Simulation summary

CaNi2Ge2 [I4/mmm], (105) surface, no spin by PBEsol -> electron work function 3.70 eV
HfZn3Ga3 [P4/mmm] by r2SCAN -> mean atomic volume 16.6 A^3/atom
ScMn6AlGe5 [P-6m2], double counting: fixed, kelvin: 600 by r2SCAN+DMFT at 600 K with a fixed double counting -> smaller of the magnetic-ion shares of the valence and conduction band edge states in DMFT, taken as 0 when no gap exists or a wide band sets it 0.00 %
Li5Ni2CoMn2O10 [P1] by r2SCAN+U -> incompressibility 137 GPa
ScMoSi [P-62m], (10-11) surface by r2SCAN -> surface energy 2.05 J/m2
HfNiSi [Pnma] by r2SCAN -> magnetization M 0.00 μB/atom
Mg2CdO3 [P-3m1] by r2SCAN -> incompressibility 158 GPa
Ni2AlO4 [Fd-3m] by r2SCAN -> density 5.23 g/cm3, energy relative to competing phases 57 meV per atom, E_coh per atom 5.33 eV/atom, DOS at the Fermi level 0.52 per eV per atom
Ca4N2S [Pnma] by r2SCAN+rVV10 -> formation energy -1.47 eV/atom
BaSc2F8 [C2] by HSE06 -> calculated minimum vertical gap between the valence and conduction bands 8.89 eV
Ni2Pd13 [P-1] by r2SCAN -> formation energy 0.00 eV/atom
hcp Fe [P63/mmc] by r2SCAN -> density 7.62 g/cm3, energy relative to competing phases 168 meV per atom, E_coh per atom 4.50 eV/atom, DOS at the Fermi level 1.04 per eV per atom [observed: density 8.28 g/cm³ (ϵ (hcp), 300 K, high-pressure phase, extrapolated to zero pressure); Fe (Im-3m): cohesive energy 4.29 eV per atom (0 K)]
zinc-blende BAs, (110) surface by r2SCAN -> ionization energy 5.28 eV
MnGaF5 [C2/c], (010) surface by r2SCAN+U -> surface energy 0.56 J/m2
TaCo2B [Pnma] by r2SCAN -> mean atomic volume 10.5 A^3/atom
K6Si2OS6 [P21/c] by r2SCAN -> mean atomic volume 26.4 A^3/atom
NiRh3 [I4/mmm] by r2SCAN -> largest local moment 0.95 μ_B, volume magnetization μ0M 0.39 T, abs(P(EF)) 33 %, energy of the lowest non-ferromagnetic order relative to the ferromagnetic state 66 meV per magnetic atom
Ti2SnO6 [P-31m], (21-31) surface by r2SCAN+U+rVV10 -> surface energy 1.42 J/m2
RuAsTe [P21/c] by QSGW -> calculated band gap Eg 1.34 eV
Sr3Ni4In4 [I-43m] by LDA -> mean atomic volume 21.1 A^3/atom
SnTe [Pnma], spin-unpolarized by r2SCAN+rVV10 -> mean atomic volume 31.8 A^3/atom [observed: SnTe (Fm-3m): volume 31.11 Å³/atom (diffraction)]
La3CuSiS7 [P63] by HSE06 -> magnetization M 0.00 μB/atom
Tl4Sn [R-3m] by r2SCAN+rVV10 -> incompressibility 40 GPa
V2O3(SO4)2 [C2/c] by HSE06 -> calculated minimum vertical gap between the valence and conduction bands 3.64 eV